Calculated properties

According to GGA-PBE, CuO (P42/mmc) has a mean density of states in a window of roughly ±0.2 eV centred on EF of 0.554 states/eV per atom and a ⟨vF⟩ of 2.985 10⁵ m/s.
According to PBE+D3, KRb3Se2Br6Cl6 (#160) (remark: doubtful: it includes the strain energy of another functional's geometry) has an E_mix (ref. K2SeBr3Cl3 and Rb2SeBr3Cl3, both R-3m) of 0.304 meV/atom.
According to GGA-PBEsol, HfWO4 (Pc) has a mean density of states in a window of roughly ±0.4 eV centred on EF of 0.362 states/eV per atom.
According to GGA-PBEsol, the (100) Al5P2As3 surface (#119) (4.0 Å thick layer) has an EA of 3.80 eV.
At the GGA-PBE level, perovskite NaSbO3 shows a cell volume per atom of 11.8 A^3/atom. Measurements on it find a volume of 11.21 Å³/atom (diffraction).
According to r²SCAN, a slab model of the (110) surface of K2SiF6 (thickness of about 12 Å, with substitution of the outermost F by H) has a computed bandgap energy of 5.65 eV.
At the GGA-PBEsol level, a neutral Ta interstitial (Ta_i) in TaNbC (#156) (27-atom supercell, elemental reference states) shows a formation energy E_f of 7.87 eV.
At the DFT-LDA level, the (001) InTe surface (#225) (12.6 Å thick layer) shows a mean density of states in a window of roughly ±0.2 eV centred on EF of 0.433 states/eV per atom.
According to MACE-MPA-0 (machine-learned potential), a neutral Ga-on-Sb antisite (next to 6 Li and 5 Zn) in Li2Zn2GaSb (Pm) (36-atom cell, from the pure elements) has a formation energy E_f of 0.29 eV.
At the GGA-PBEsol level, substitutional C on the N site (C_N) (next to 1 B) in Ca3BN3 (#123) (1 out of 12) shows an energy of substitution of 3.30 eV.
According to GGA-PBE, a neutral Si vacancy (site 6 of 9) in Ge5Si9 (P1) (28-atom cell) has a mean radial displacement of the defect's first coordination shell (positive outward) of -0.240 Å and a greatest distance moved by any host atom of 0.317 Å.
According to r²SCAN, the (101) surface of TiSb2 (I4/mcm) (10.8 Å film) has a mean density of states in a window of roughly ±0.2 eV centred on EF of 0.554 states/eV per atom.
At the GGA-PBE level, the (110) Ni5Li4Ga surface (#83) (17.5 Å thick layer) shows a mean density of states in a window of roughly ±0.2 eV centred on EF of 0.630 states/eV per atom.
At the SevenNet-0 (machine-learned potential) level, Mg8As4Br3Cl (#166) shows a cell volume per atom of 22.7 A^3/atom.
According to GGA-PBEsol, a neutral vacant Ti site (Va_Ti) (site 1 of 2) in Ti4HgPbC2 (#187) (32-atom supercell, elemental reference states) has a formation energy E_f of 4.22 eV.
According to HSE06@PBE, AlGa3As4 (#8) has a computed bandgap energy of 1.49 eV. When Ga0.75Al0.25As (alloy, F-43m) is measured, the band gap is 1.81 eV (film, 300 K, direct, reflectivity).
At the GGA-PBEsol level, Sn substituting for In (site 3 of 3) in In3GaO6 (R3) (1 in 12) shows a lattice constant a of 5.395 Å, a length of lattice vector c of 14.21 Å, an average distance from the impurity site to the 6 nearest atoms of 2.121 Å and a ΔV/V (per-atom volumes) of 0.904 %.
According to r²SCAN, W substituting for Nb (site 1 of 3) in Nb4As3P (C2) (1 in 16) has a lattice constant a of 4.840 Å, a lattice parameter b of 11.64 Å, a length of lattice vector c of 4.841 Å, an average distance from the impurity site to the 6 nearest atoms of 2.577 Å and a ΔV/V (per-atom volumes) of -0.635 %.
According to r²SCAN, the (001) MoCrSi2 surface (#4) (14.1 Å thick layer) has a mean density of states in a window of roughly ±0.2 eV centred on EF of 0.767 states/eV per atom.
According to PBE+D3, In2SeS (R3m) has a conduction-band effective mass of 0.11 m0.
According to GGA-PBEsol, monoclinic ZrO2 (P21/c) has a lattice constant a of 5.128 Å, a lattice parameter b of 5.212 Å, a length of lattice vector c of 5.295 Å, a calculated density of 5.864 g/cm3, a mean nearest-neighbor separation of 2.083 Å and a β angle of the conventional unit cell of 99.61 degrees. Experimentally, it has a = 5.147, b = 5.205, c = 5.319 Å (powder XRD, on the paper's own axes) and a density of 5.89 g/cm³ (baddeleyite).
At the DFT-LDA level, the (100) WGeSi surface (#107) (8.2 Å thick layer) shows a workfunction of 5.08 eV.
At the GGA-PBE level, B20 NiSi (#198) shows a mean density of states in a window of roughly ±0.2 eV centred on EF of 0.328 states/eV per atom.
According to r²SCAN, Cu2In2STe3 (#5) has a conduction-band effective mass of 0.05 m0.